C30H18 (C2/c): calculated and measured properties

Volume
- calculated, HSE06+D3: 10.34 Å³/atom
- calculated, SevenNet-l3i5+D3(BJ) (machine-learned potential): 10.3 Å³/atom
- calculated, rVV10: 10.02 Å³/atom
- calculated, r²SCAN+D3(BJ): 9.968 Å³/atom
- experiment: 10.65 Å³/atom (296 K, diffraction)